{"compound": "PtPd2Zn", "space_group": "#47", "method": "HSE", "cell volume per atom [A^3/atom]": 14.7}
{"compound": "CrB-type YSi", "space_group": "Cmcm", "system": "-1.6% uniaxial strain along [100]", "method": "LDA", "density of states within about 0.2 eV of the Fermi energy [states/eV per atom]": 0.561, "mean magnitude of the group velocity on the Fermi surface [10⁵ m/s]": 4.134, "elastic strain energy [meV per atom]": 2.483, "σ_uniaxial (tensile > 0) [GPa]": -2.364}
{"compound": "monoclinic AgCNS", "experiment": "formation enthalpy 21 kcal/mol, or 0.228 eV/atom", "method": "SevenNet-l3i5+D3(BJ) (machine-learned potential)", "formation enthalpy [eV per atom]": 0.18}
{"compound": "TaWGe2", "space_group": "#6", "method": "HSE", "bulk modulus [GPa]": 190}
{"compound": "RbLiAg2Te2", "space_group": "#164", "method": "B1WC", "cell volume per atom [A^3/atom]": 26.9}
{"compound": "CaMg2N2 (calcium magnesium nitride)", "space_group": "#164", "system": "uniaxially strained by -1.5% along [0001]", "experiment": "unstrained CaMg2N2 (P-3m1): a = 3.54, c = 6.091 Å", "method": "r²SCAN", "length of lattice vector a [Å]": 3.541, "cell parameter along the c axis [Å]": 5.967, "ρ [g/cc]": 2.992, "nearest-neighbor distance averaged over all atoms [Å]": 2.213, "shortest N–neighbor distance in the first coordination shell [Å]": 2.118, "first-shell N bond distance (max.) [Å]": 2.221}
{"compound": "Hg2Pb2AsP2Sb", "space_group": "#5", "method": "LDA", "cell volume per atom [A^3/atom]": 28.9}
{"compound": "B7NP6", "space_group": "#119", "method": "GW (G₀W₀@r2SCAN)", "calculated smallest valence-to-conduction band gap at the same k-point [eV]": 1.329}
{"compound": "Mg2LaCu", "space_group": "F-43m", "method": "LAK", "formation enthalpy [eV per atom]": -0.11}
{"compound": "WMoIrCo", "space_group": "#47", "system": "biaxial ε∥ = -1.2%, (001) plane", "method": "PET-OMat-S (machine-learned potential)", "elastic strain energy [meV per atom]": 5.898, "average in-plane stress (σxx + σyy)/2 (tensile > 0) [GPa]": -5.690}
{"compound": "BaTiAs2", "space_group": "#194", "method": "LDA (VWN)", "density of states within about 0.2 eV of the Fermi energy [states/eV per atom]": 0.309}
{"compound": "MgY4Zn2Al", "space_group": "#166", "method": "PET-OMAD-S (machine-learned potential)", "bulk modulus [GPa]": 54}
{"compound": "Li2ThSnSe4", "space_group": "P2/m", "method": "DD-r2SCANH", "calculated smallest valence-to-conduction band gap at the same k-point [eV]": 1.839}
{"compound": "Y2ScInN4", "space_group": "#47", "method": "vdW-DF3-opt2", "cell volume per atom [A^3/atom]": 13.4}
{"compound": "Mg3BN3", "space_group": "P4/mmm", "system": "-3% biaxial strain in the (001) plane, other dimensions held", "method": "N12-SX", "calculated band-gap energy [eV]": 1.65}
{"compound": "zinc-blende strontium oxide", "experiment": "SrO (Fm-3m): volume 17.18 Å³/atom (diffraction)", "method": "PET-OMat-S (machine-learned potential)", "cell volume per atom [A^3/atom]": 22.3}
{"compound": "Ni2CuAl", "space_group": "#139", "system": "biaxial ε∥ = -0.5%, (001) plane", "method": "HSE", "cell volume per atom [A^3/atom]": 11.3}
{"compound": "MgSnPAs", "space_group": "R3m", "method": "MACE-MPA-0 (machine-learned potential)", "remark": "without LO-TO splitting", "highest Γ-point phonon frequency [cm^-1]": 363}
{"compound": "Fr2AgBiBr3Cl3", "space_group": "#42", "method": "GAM", "harmonic average of the effective mass of holes over crystal directions [mₑ]": 0.449}
{"compound": "GaAl4P5", "space_group": "#119", "method": "GGA-PBEsol", "remark": "doubtful", "average electron effective mass [mₑ]": 0.33}
{"compound": "CaMgSi2Al", "space_group": "#119", "method": "HSE", "calculated band-gap energy [eV]": 0.00}
{"compound": "AuSnIn2", "space_group": "Pm", "method": "HSEsol", "remark": "doubtful: it relaxed to a cell whose proportions differ from the given one's by over 8%", "calculated band-gap energy [eV]": 0.00}
{"compound": "Ti3HfC3N", "space_group": "#38", "method": "r²SCAN", "cell volume per atom [A^3/atom]": 10.6}
{"compound": "Cu2Se", "space_group": "C2/m", "system": "on the lattice of Cu2Te", "method": "rVV10", "remark": "without LO-TO splitting", "highest Γ-point phonon frequency [cm^-1]": 190}